With r²SCAN, we obtain for sphalerite ZnTe an average volume per atom of 29 A^3/atom. As measured, ZnTe (F-43m) has a volume of 28.08 Å³/atom (diffraction). Calculations on LaCu2GeSi in I4mm with LDA yield an average volume per atom of 17 A^3/atom. Calculations on TlHHfF6 in P1 with SevenNet-0 (machine-learned potential) yield an average volume per atom of 18 A^3/atom. With GGA-PBEsol, we obtain for Rb4KH5 in R-3m an average volume per atom of 25 A^3/atom. Calculations on CuF2 in Cmce with vdW-DF2 yield an average volume per atom of 13 A^3/atom. As measured, CuF2 (P21/c) has a volume of 11.57 Å³/atom (diffraction). Calculations on PdIn in P6/mmm with CHGNet 0.3.0 (machine-learned potential) yield an average volume per atom of 21 A^3/atom. With r²SCAN, we obtain for MgZn2O3 in I-4m2 (at p = 8 GPa) an average volume per atom of 11 A^3/atom. Calculations on PdInSn in Cmmm with r²SCAN+SOC yield an average volume per atom of 22 A^3/atom. With rMS-RPBEl, we obtain for CaAlInO4 in P21/m an average volume per atom of 13 A^3/atom. With HSE06, we obtain for In3GaTe4 in Cmcm an average volume per atom of 32 A^3/atom. Calculations on AuAgCu in Imm2 with SOGGA yield an average volume per atom of 15 A^3/atom. With MACE-MPA-0 (machine-learned potential), we obtain for NaLi2MoF6 in R-3 (+3% [0001] uniaxial strain) an average volume per atom of 13 A^3/atom. With GGA-PBEsol, we obtain for In7As6Sb in R3m an average volume per atom of 29 A^3/atom. Calculations on Ti2RhN in R-3m with HSE06 yield an average volume per atom of 12 A^3/atom. Calculations on Cd5Hg3Se4Te4 in R3m with Stillinger-Weber (force field) yield an average volume per atom of 31 A^3/atom. Calculations on TiAg in P4/mmm with OFR2 yield an average volume per atom of 16 A^3/atom. Measurements on it find a volume of 17.17 Å³/atom (diffraction). Calculations on SrBaZnN2 in I4mm with MS1 yield an average volume per atom of 21 A^3/atom. Calculations on chalcopyrite AgAlSe2 with r²SCAN+D4 yield an average volume per atom of 24 A^3/atom. Experimentally, AgAlSe2 (I-42d) has a volume of 23.83 Å³/atom (diffraction). Calculations on CaLaZnIn in Imm2 with PET-OMat-S (machine-learned potential) yield an average volume per atom of 28 A^3/atom. With PET-OMAD-S (machine-learned potential), we obtain for V3W2 in R-3m an average volume per atom of 14 A^3/atom. With r²SCAN, we obtain for Rh5Au4 in I4/mmm an average volume per atom of 15 A^3/atom. With PET-MAD-S 1.6 (machine-learned potential), we obtain for Ta2Nb2CN in P-3m1 an average volume per atom of 14 A^3/atom. With OFR2, we obtain for Cr3Bi2 in R-3m an average volume per atom of 18 A^3/atom. With CHGNet 0.3.0 (machine-learned potential), we obtain for Pb2MgSnSe4 in P2/m (+0.75% [010] uniaxial strain) an average volume per atom of 27 A^3/atom. Calculations on ScInGa2N4 in C2/m with PET-OMat-S (machine-learned potential) yield an average volume per atom of 11 A^3/atom. With r²SCAN+D3(BJ), we obtain for SiTe2 in Ibam an average volume per atom of 35 A^3/atom. With LDA, we obtain for rhombohedral Sb2Te3 in R-3m (-0.8% uniaxial strain along [1-100]) an average volume per atom of 31 A^3/atom. As measured, unstrained Sb2Te3 (R-3m) has a volume of 31.24 Å³/atom (diffraction). With LDA, we obtain for Be2ZnHgS4 in P-42m (-1% (001) biaxial strain) an average volume per atom of 17 A^3/atom. With r²SCAN, we obtain for Ti2C in Fd-3m an average volume per atom of 13 A^3/atom. Calculations on Rb2K2Sr3CaBi4 in Fmm2 with r²SCAN yield an average volume per atom of 46 A^3/atom. With SCAN, we obtain for Na2CdGeS4 in I-4 an average volume per atom of 25 A^3/atom. With HSE06, we obtain for FeTaO4 in I-4m2 (-3.6% biaxial strain in the (001) plane) an average volume per atom of 12 A^3/atom.